Q: What does DFT (PBEsol) give for rhombohedral W-Pt-Ni-Al compound WPtNi2Al4 (#160)?
A: The V/N is 13.2 Å³ per atom.

Q: What does DFT (PBEsol) give for tetragonal barium indium oxide Ba3In2O6 (#139) (+0.75% strain applied along the [100] axis)?
A: The V/N is 17.1 Å³ per atom.
In experiments on unstrained Ba3In2O6 (I4/mmm), the volume is 17.33 Å³/atom (diffraction).

Task: estimate the DFT (PBEsol) result for rutile vanadium dioxide (#136) (+1.5% strain applied along the [110] axis).
Answer: V/N 9.7 Å³ per atom
Measurements on unstrained VO2 (P42/mnm) find a volume of 9.77 Å³/atom (diffraction).

Q: What does DFT (r2SCAN) give for monoclinic In8N2AsP3Sb2 (#5)?
A: The V/N is 24.9 Å³ per atom.

Task: estimate the rev-vdW-DF2 result for ZrW2MoSe3S5 (Pm) (+1% uniaxial strain along [100]).
Answer: V/N 20.0 Å³ per atom

Task: estimate the BEEF-vdW result for tetragonal Mn-Fe compound MnFe (#129).
Answer: V/N 11.3 Å³ per atom

Task: estimate the hybrid DFT (HSE06) result for VCu7 (Fm-3m).
Answer: V/N 12.6 Å³ per atom

Task: estimate the DFT (PBEsol) result for tetragonal lanthanum zirconium nitride LaZrN2 (#123).
Answer: V/N 14.8 Å³ per atom

Q: What does GFN1-xTB (tight binding) give for A15 tungsten (-1.5% strain applied along the [110] axis)?
A: The V/N is 17.7 Å³ per atom.
In experiments on unstrained W (Pm-3n), the volume is 16.42 Å³/atom (diffraction).

Task: estimate the DFT (PBEsol) result for Na2MgCuF6 (R3).
Answer: V/N 12.0 Å³ per atom

Task: estimate the HSE06+D3 result for orthorhombic indium aluminum selenide InAlSe3 (#36) ((010) biaxial strain, ε = +3%).
Answer: V/N 26.8 Å³ per atom

Task: estimate the HSE06+D3(BJ) result for ReW3Se7Te (P3m1).
Answer: V/N 19.2 Å³ per atom

Task: estimate the hybrid DFT (HSE06) result for InGa3Al2As2Sb4 (P1) (+1% uniaxial strain along [010]).
Answer: V/N 28.0 Å³ per atom

Q: What does DFT (r2SCAN) give for rhombohedral nickel telluride Ni3Te4 (#166)?
A: The V/N is 20.6 Å³ per atom.

Q: What does PET-OMat-S (machine-learned potential) give for In3Al2N3P2 (Cm)?
A: The V/N is 17.1 Å³ per atom.

Q: What does r2SCAN+D3(BJ) give for γ-selenium dioxide ((001) biaxial strain, ε = -2%)?
A: The V/N is 13.7 Å³ per atom.
Experimentally, unstrained SeO2 (P42/mbc) has a volume of 14.58 Å³/atom (139 K, diffraction).